Computed values

rhombohedral ScAlO$_3$ (R3c), neutral O vacancy, 70-atom cell, chemical potentials of the pure elements by MACE-MPA-0 (machine-learned potential) -> formation energy 5.45 eV
corundum-type Ga$_2$O$_3$(0001) surface, 9.0 Å thin film by HSE06@PBE -> calculated band gap 4.63 eV; vs measured: bulk Ga2O3 (α, corundum, R-3c): band gap = 5.1 eV
trigonal MgI$_2$O$_6$ (P3), nanosheet, layer number N = 1 by SevenNet-0 (machine-learned potential) (remark: doubtful: it includes the strain energy of another functional's geometry) -> formation energy -0.90 eV/atom
cubic CuIn$_2$O$_4$ (Fd$\bar{3}$m) by PBE -> lattice constant a 9.041 Å
TlAuP2 (R3m) by PBEsol -> lattice constant a 4.040 Å, lattice constant c 20.03 Å, density 8.150 g/cm³, mean distance to the nearest neighbour 2.436 Å, shortest distance between two atoms 2.378 Å
(11-20)-oriented Mg3SSeTe surface (P3m1, No. 156), t_film = 8.6 Å by r²SCAN -> ionization energy 5.99 eV
1T'-MoTe$_2$, nanosheet, layer number N = 1 by PET-OMAD-S (machine-learned potential) (remark: doubtful: it includes the strain energy of another functional's geometry) -> formation energy -0.22 eV/atom
orthorhombic perovskite BaTiO$_3$ by PBEsol -> lattice constant a 3.961 Å, lattice constant b 5.684 Å, lattice constant c 5.707 Å; vs measured: a = 3.99, b = 5.669, c = 5.682 Å (diffraction, on the paper's own axes)
trigonal MgCd$_3$Zn$_2$O$_6$ (P3m1) by PBEsol -> formation energy -1.42 eV/atom
tetragonal CeRuPO(100) surface (P4/nmm), 6.0 Å thin film by MACE-MPA-0 (machine-learned potential) -> surface energy 1.45 J/m2
tetragonal YPt$_2$Si$_2$ (P4/nmm), neutral Pt antisite on the Si site (5-fold site), 30-atom simulation cell by r²SCAN -> mean outward shift of the defect site's first shell of neighbours 0.182 Å, largest shift of a host atom 0.278 Å
trigonal PtPdTe$_2$Se$_2$ (P3m1), neutral Pd interstitial, 36-atom simulation cell by PBEsol -> largest shift of a host atom 0.298 Å
InAlPSb (R3m), (11-20) surface, 4.2 Å film by r²SCAN -> ionization energy 5.58 eV
trigonal Cd$_2$HgSeTe$_2$ (P3m1), neutral Hg antisite on the Se site, 24-atom cell, chemical potentials of the pure elements by PBE -> formation energy 2.39 eV
trigonal SnGeSi (P3m1), neutral Ge vacancy (next to 1 Ge and 3 Sn), 24-atom simulation cell by LDA -> density of states within about 0.4 eV of the Fermi level 0.226 states/eV per atom
orthorhombic Mg$_2$ZrO$_4$ (Imma), neutral Zr vacancy, 28-atom cell, chemical potentials of the pure elements by LDA (remark: doubtful: it includes the strain energy of another functional's geometry) -> formation energy 16.78 eV